Computed values

## InFe2GaO6 [P-3m1], spins alternating (0001) planes
PBEsol results
net magnetization: 0.0 μB per atom

## rock salt InSb [Fm-3m], -1% uniaxial strain along [111]
PBEsol results
cell parameter a: 6.037 Å
crystallographic density Dx: 7.141 g/cm3
mean nearest-neighbor separation: 3.019 Å
min. In–1NN distance: 3.019 Å
maximum first-shell bond length around indium: 3.019 Å
⟨ε⊥⟩: 0.464 %
experimental value: unstrained InSb (cubic, F-43m): density = 5.789 g/cm³ (single crystal, 298 K)

## 15R-ZnS [R3m]
r²SCAN+D3(BJ) results
mean atomic volume: 19 Å^3/atom
experimental value: volume = 19.85 Å³/atom (15-layer polytype, diffraction)

## NiFe [R-3m]
MEAM (force field) results
mean atomic volume: 11 Å^3/atom
experimental value: NiFe (P4/mmm): volume = 11.49 Å³/atom (diffraction)